{"formula": "Pb2TiHfO6", "sg": "Amm2", "case": "at 3 GPa", "xc": "PBEsol", "maximum first-shell O–neighbour separation r_max [angstrom]": 2.060, "(V − V0)/V0 [%]": -2.193}
{"formula": "In6Se5S", "case": "2D form, +2% uniaxial strain along the shortest lattice vector, other dimensions fixed", "xc": "r²SCAN+D3(BJ)", "ionization potential [eV]": 6.24}
{"formula": "ordered In0.2Ga0.4Al0.4Sb", "sg": "Imm2, orthorhombic", "case": "(100) plane strained biaxially by -2%", "xc": "PBEsol", "mean atomic volume [Å3/atom]": 29.2}
{"formula": "B2 RhFe", "sg": "Pm-3m, cubic", "xc": "r2SCAN", "density of states N(E) averaged over approximately EF ± 0.2 eV [states/eV per atom]": 0.791, "average band velocity magnitude at EF [10⁵ m/s]": 3.234, "spin polarisation in the vicinity of the Fermi level [%]": -80.59, "maximum local spin moment [μ_B]": 3.378, "experiment": "ordered moment = 3 μB (CsCl structure, for Fe, neutron scattering)"}